Benchmark for LaMnO3 (R-3c)

Lattice constant a. Calculations give 5.567 Å with r2SCAN and 5.605 Å with PBE. In the lab it is 5.531 Å (diffraction) and 5.531 Å (rhombohedral perovskite).

Volume. Calculations give 12.53 Å³/atom with MACE-MPA-0 (machine-learned potential), 12.47 Å³/atom with CHGNet 0.3.0 (machine-learned potential), 11.97 Å³/atom with r2SCAN, 12.18 Å³/atom with PBE, 11.51 Å³/atom with PBEsol and 12.07 Å³/atom with r²SCAN+U. In the lab it is 11.80 Å³/atom (diffraction) and 11.60 Å³/atom (diffraction).

Lattice constant c. Calculations give 13.38 Å with r2SCAN and 13.44 Å with PBE. Experiment gives 13.363 Å (diffraction).

Density. Calculations give 6.65 g/cm³ with r²SCAN+U, 6.592 g/cm³ with PBE and 6.71 g/cm³ with r2SCAN. In the lab it is 6.785 g/cm³ (trigonal R-3c, polycrystal, XRD Rietveld).